Volume: theory against experiment

### Pr3ReO8 (P21/c)
| source | value | notes |
|---|---|---|
| experiment | 13.38 Å³/atom | diffraction |
| experiment | 13.35 Å³/atom | diffraction |
| r2SCAN | 13.67 Å³/atom | calculated |

### LiWCl6 (R3)
| source | value | notes |
|---|---|---|
| experiment | 24.23 Å³/atom | 293 K, diffraction |
| r2SCAN | 25.03 Å³/atom | calculated |

### Na3AlSe3 (P21/c)
| source | value | notes |
|---|---|---|
| experiment | 25.46 Å³/atom | diffraction |
| r2SCAN+rVV10 | 24.56 Å³/atom | calculated |

### CsLa(SO4)2 (P21/c)
| source | value | notes |
|---|---|---|
| experiment | 15.53 Å³/atom | diffraction |
| r2SCAN | 15.77 Å³/atom | calculated |

### Ca3GeO4Cl2 (Pnma)
| source | value | notes |
|---|---|---|
| experiment | 17.28 Å³/atom | 295 K, diffraction |
| r2SCAN | 17.2 Å³/atom | calculated |

### YbCuW2O8 (P2/c)
| source | value | notes |
|---|---|---|
| experiment | 12.07 Å³/atom | diffraction |
| r2SCAN+U | 12.18 Å³/atom | calculated |
| HSE06 | 12.26 Å³/atom | calculated |
| r2SCAN | 12.13 Å³/atom | calculated |

### DyRh3B (Pm-3m)
| source | value | notes |
|---|---|---|
| experiment | 14.48 Å³/atom | diffraction |
| PBEsol | 14.23 Å³/atom | calculated |
| r2SCAN | 14.5 Å³/atom | calculated |

### Sr3(BO3)2 (R-3c)
| source | value | notes |
|---|---|---|
| experiment | 13.48 Å³/atom | diffraction |
| PBEsol | 13.24 Å³/atom | calculated |
| HSE06 | 13.62 Å³/atom | calculated |
| r2SCAN | 13.48 Å³/atom | calculated |

### BaEu2ZnO5 (Pnma)
| source | value | notes |
|---|---|---|
| experiment | 14.48 Å³/atom | diffraction |
| PBE | 14.84 Å³/atom | calculated |
| r2SCAN | 14.47 Å³/atom | calculated |
| PBEsol | 14.14 Å³/atom | calculated |

### grattarolaite (Fe3O3(PO4)) (R3m)
| source | value | notes |
|---|---|---|
| experiment | 11.54 Å³/atom | diffraction |
| HSE06 | 11.58 Å³/atom | calculated |
| r2SCAN | 11.52 Å³/atom | calculated |
| PBE | 11.8 Å³/atom | calculated |

### Na2Si3O7·H2O (P21/c)
| source | value | notes |
|---|---|---|
| experiment | 12.32 Å³/atom | diffraction |
| r2SCAN+rVV10 | 12.02 Å³/atom | calculated |
| r2SCAN | 12.27 Å³/atom | calculated |

### Cs3SbSe3 (P213)
| source | value | notes |
|---|---|---|
| experiment | 42.44 Å³/atom | diffraction |
| PBEsol | 41.73 Å³/atom | calculated |
| HSEsol | 42 Å³/atom | calculated |
| r2SCAN+rVV10 | 41.85 Å³/atom | calculated |